First-principles data

Within r2SCAN, Bi5O2S5 (C2/m) is found to have a heat of formation of -0.54 eV per atom.
trigonal Bi2 Sn2 Te5 (P-3m1) was studied in HSE06+D3, where its heat of formation equals -0.28 eV per atom.
Within r2SCAN, triclinic Hf1 O8 Zr3 (P1) is found to have a heat of formation of -3.74 eV per atom.
Within r2SCAN, YbAgGe (P-62m) is found to have a heat of formation of -0.57 eV per atom.
Within r2SCAN, monoclinic Ge1 Na2 O5 Zr1 (P2_1/c) is found to have a heat of formation of -2.54 eV per atom.
tetragonal AgO (argentic oxide) (P4_2/nbc) was studied in r2SCAN, where its heat of formation equals 0.19 eV per atom. Experimentally, AgO (P21/c) has a formation enthalpy of -12 kJ/mol (at 298 K).
rock-salt lanthanum monotelluride was studied in LDA, where its heat of formation equals -1.62 eV per atom. Experiment gives it a formation enthalpy of -279.2 kJ/mol, or -1.447 eV/atom (298 K, Knudsen effusion mass spectrometry).
Within r2SCAN+rVV10, trigonal La2 Na1 Se3 (P-3m1) is found to have a heat of formation of -2.09 eV per atom.
monoclinic Ca2 Ir1 O6 Pt1 (C2/m) was studied in r2SCAN, where its heat of formation equals -1.85 eV per atom.
Within r2SCAN, Hf5CoSb2 (I4/mcm) is found to have a heat of formation of -0.48 eV per atom.
monoclinic Br16 Cl8 Mo7 Se1 (Cm) was studied in r2SCAN+U+rVV10, where its heat of formation equals -0.87 eV per atom.
monoclinic Cs1 Se2 Tl3 (C2/m) was studied in r2SCAN, where its heat of formation equals -0.69 eV per atom.
orthorhombic C2 Ga1 Zr4 (Cmcm) was studied in r2SCAN+rVV10, where its heat of formation equals -0.84 eV per atom.
Within r2SCAN+rVV10, CuGaTeS (I212121) is found to have a heat of formation of -0.45 eV per atom.
ScV3O9 (P21/m) was studied in HSE06, where its heat of formation equals -2.59 eV per atom.
Within r2SCAN, monoclinic Fe1 Te2 V1 (P2_1/c) is found to have a heat of formation of -0.38 eV per atom.
Within r2SCAN+U, tetragonal F24 Mn16 O3 S1 (I-42m) is found to have a heat of formation of -2.71 eV per atom.
Within r2SCAN, monoclinic ThSiO4 (thorium(IV) silicate) (P2_1/c) is found to have a heat of formation of -3.61 eV per atom. As measured, ThSiO4 (P21/c) has a formation enthalpy of -2110.8 kJ/mol (huttonite, 298.15 K).
hexagonal SrZnOS (strontium zinc oxysulfide) (P6_3mc) was studied in r2SCAN, where its heat of formation equals -2.05 eV per atom.
Within r2SCAN, orthorhombic Ag1 Ba1 Ho1 Te3 (Cmcm) is found to have a heat of formation of -1.48 eV per atom.
tetragonal Hg1 Mg3 Te4 (I-42m) was studied in r2SCAN+rVV10, where its heat of formation equals -0.80 eV per atom.
monoclinic Bi1 Ge3 Li1 Te5 (Cm) was studied in r2SCAN, where its heat of formation equals -0.24 eV per atom.
Within r2SCAN, MgPt2Ge (Cmcm) is found to have a heat of formation of -0.67 eV per atom.
rhombohedral La1 Te2 Tl1 (R-3m) was studied in r2SCAN+rVV10, where its heat of formation equals -1.32 eV per atom.